Simulation summary

ThSi2-type YSi2, Hf replacing Y, 1 in 10; r²SCAN+SOC; mean density of states in a window of roughly ±0.4 eV centred on EF 0.400 states/eV per atom
Sc-Pd-Au-Zn compound ScPdAuZn in F-43m, (110) slab, 6.8 Å film; PET-OMAD-S (machine-learned potential); γ_surf 1.20 J m-2
β-GaS in P63/mmc, Fe substituting for Ga, 1 in 16; DFT-r2SCAN; net spin magnetization integrated over the cell 5 μB; maximum local spin moment 3.614 μB
ZrSnTe4 (zirconium tin telluride) in Imma, (110) slab, 5.6 Å film; DFT-r2SCAN; mean nearest-neighbour distance 2.803 Å; z_max − z_min of the slab's atomic positions 4.775 Å; smallest interatomic separation 2.723 Å
corundum-type Ga2O3, Ni replacing Ga, 1 in 28; DFT (LDA); net spin magnetization integrated over the cell 1 μB; maximum local spin moment 0.737 μB
RuIr8 in I4/mmm, (110) surface, 11.5 Å film; HISS; calculated bandgap 0.00 eV
Mg-Ti-Ni compound MgTiNi4 in F-43m, neutral Mg vacancy, 24-atom cell; PBEsol+DMFT; maximum dynamically screened moment of a d shell in the paramagnetic state 0.093 μB; maximum instantaneous local moment of a d shell 1.661 μB
Ti2Ir3Sn2 in R3m, (11-20) surface, 8.8 Å film; DFT-r2SCAN; γ_surf 1.43 J m-2
GaInPAs in P2, Pb replacing In (site 1 of 2), 1 in 6; DFT-HSE06; calculated widest DOS gap near the Fermi level EF 0.427 eV; calculated occupied-unoccupied gap 0.000 eV
W3Nb2Si3C8 in P3m1; HSEsol; c33 440.9 GPa; c44 35.83 GPa; Voigt-Reuss-Hill Poisson ratio ν_VRH 0.365
TiNiSi4 in C2/m, neutral Ni vacancy, 36-atom cell; WC; mean density of states in a window of roughly ±0.4 eV centred on EF 0.382 states/eV per atom
Cs2I3Br in Cm; DFT-r2SCAN (remark: doubtful: the cell and its end members may not have kept one structure); mixing energy relative to CsBr2 and CsI2 in the C2/m structure -20.31 meV atom⁻¹
Sb2SeTe2 in P-1; HSE06+D3(BJ); calculated widest DOS gap near the Fermi level EF 0.464 eV; calculated occupied-unoccupied gap 0.464 eV; vs experimental value: Sb2SeTe2 (alloy, R-3m): band gap = 0.24 eV (300 K, infrared transmission)
Pd-Ag-Cu compound Pd2AgCu5 in I4/mmm, Ga replacing Cu (next to 2 Ag, 6 Cu and 4 Pd), 1 in 20; DFT-PBEsol; substitution energy -1.23 eV
YCuSi (yttrium copper silicide) in Pmmm, Sb replacing Si, 1 in 8; BLYP; mean density of states in a window of roughly ±0.4 eV centred on EF 0.486 states/eV per atom
SnGe3 in Pmm2, (110) surface, 10.6 Å film, hydrogen-capped; DFT (LDA); CBM depth below vacuum 3.48 eV